Heusler ScPd2Sn (Fm-3m), +1% uniaxial strain along [001]; r2SCAN; ρph(300 K) in the ab plane: 48.48 micro-ohm cm; e-ph resistivity at 300 K (I ∥ c): 46.63 micro-ohm cm; e-ph coupling constant: 0.770; electron mean free path at 300 K: 3.648 nm; vs lab value: unstrained ScPd2Sn (Fm-3m): electron–phonon coupling constant = 0.52 (polycrystal, by McMillan's formula, inverted McMillan formula from Tc and the Debye temperature); unstrained ScPd2Sn (Fm-3m): resistivity = 86.38 μΩ cm (polycrystal, 300 K, ac van der Pauw four-probe)
ZrMo₄VN₆ (R3, no. 146), in the ZrNb₄VN₆ lattice; r2SCAN; ρph(300 K) in the ab plane: 50.87 micro-ohm cm; e-ph resistivity at 300 K (I ∥ c): 470.9 micro-ohm cm; e-ph coupling constant: 0.818; electron mean free path at 300 K: 1.994 nm
MoAu₃ (P6₃/mmc, no. 194), in the MoIr₃ lattice; r2SCAN; ρph(300 K) in the ab plane: 34.38 micro-ohm cm; e-ph resistivity at 300 K (I ∥ c): 46.21 micro-ohm cm; e-ph coupling constant: 0.389; electron mean free path at 300 K: 3.958 nm
ScMg₃ (P6₃/mmc, no. 194); r2SCAN; ρph(300 K) in the ab plane: 19.78 micro-ohm cm; e-ph resistivity at 300 K (I ∥ c): 20.90 micro-ohm cm; e-ph coupling constant: 0.308; electron mean free path at 300 K: 6.750 nm
HfTiCu (I4mm, no. 107); r2SCAN; ρph(300 K) in the ab plane: 29.61 micro-ohm cm; e-ph resistivity at 300 K (I ∥ c): 47.13 micro-ohm cm; e-ph coupling constant: 0.332; electron mean free path at 300 K: 6.477 nm
SrRuIrAs2 (I-4m2), on the lattice of BaRuIrAs2; PBEsol; ρph(300 K) in the ab plane: 56.57 micro-ohm cm; e-ph resistivity at 300 K (I ∥ c): 80.92 micro-ohm cm; e-ph coupling constant: 0.531; electron mean free path at 300 K: 3.558 nm
YCu₂Al (R3̄m, no. 166); r2SCAN; ρph(300 K) in the ab plane: 10.23 micro-ohm cm; e-ph resistivity at 300 K (I ∥ c): 26.06 micro-ohm cm; e-ph coupling constant: 0.284; electron mean free path at 300 K: 11.23 nm
Mo₂Si₂C (P6₃/mmc, no. 194); r2SCAN; ρph(300 K) in the ab plane: 36.34 micro-ohm cm; e-ph resistivity at 300 K (I ∥ c): 70.88 micro-ohm cm; e-ph coupling constant: 1.019; electron mean free path at 300 K: 2.728 nm
Hf2GaAs3 (P-4m2); r2SCAN; ρph(300 K) in the ab plane: 22.04 micro-ohm cm; e-ph resistivity at 300 K (I ∥ c): 98.59 micro-ohm cm; e-ph coupling constant: 0.472; electron mean free path at 300 K: 7.208 nm
Li₃Zn (P6₃/mmc, no. 194); r2SCAN; ρph(300 K) in the ab plane: 18.86 micro-ohm cm; e-ph resistivity at 300 K (I ∥ c): 14.96 micro-ohm cm; e-ph coupling constant: 0.558; electron mean free path at 300 K: 7.011 nm
LaCu₂Al₃ (P6/mmm, no. 191); r2SCAN; ρph(300 K) in the ab plane: 16.26 micro-ohm cm; e-ph resistivity at 300 K (I ∥ c): 16.28 micro-ohm cm; e-ph coupling constant: 0.278; electron mean free path at 300 K: 11.64 nm
copper monoxide (P4₂/mmc, no. 131), +1.2% axial strain in the [001] direction; PBEsol; ρph(300 K) in the ab plane: 43.29 micro-ohm cm; e-ph resistivity at 300 K (I ∥ c): 21.66 micro-ohm cm; e-ph coupling constant: 0.411; electron mean free path at 300 K: 3.825 nm
NbNi₆Si (P6̄m2, no. 187); r2SCAN; ρph(300 K) in the ab plane: 33.96 micro-ohm cm; e-ph resistivity at 300 K (I ∥ c): 9.777 micro-ohm cm; e-ph coupling constant: 0.133; electron mean free path at 300 K: 11.12 nm
NbNiSi (I4/mmm), on the lattice of ZrNiSi; PBEsol; ρph(300 K) in the ab plane: 45.64 micro-ohm cm; e-ph resistivity at 300 K (I ∥ c): 26.85 micro-ohm cm; e-ph coupling constant: 0.308; electron mean free path at 300 K: 4.186 nm
Ti2CoAl8 (P4/mmm), on the lattice of Zr2CoAl8; r2SCAN; ρph(300 K) in the ab plane: 18.99 micro-ohm cm; e-ph resistivity at 300 K (I ∥ c): 50.98 micro-ohm cm; e-ph coupling constant: 0.358; electron mean free path at 300 K: 8.171 nm
ordered Ti₀.₂₅Hf₀.₂₅Zr₀.₅ (P4/mmm, no. 123), in the ScHfZr₂ lattice; PBEsol; ρph(300 K) in the ab plane: 46.22 micro-ohm cm; e-ph resistivity at 300 K (I ∥ c): 48.96 micro-ohm cm; e-ph coupling constant: 1.517; electron mean free path at 300 K: 1.527 nm